In experiments on In2HgTe4 (I-4), the volume is 33.81 Å³/atom (diffraction). r2SCAN+rVV10, at 300 K with vibrations predicts that defect stannite In₂HgTe₄ has a volume per atom of 35.3 Å³ per atom.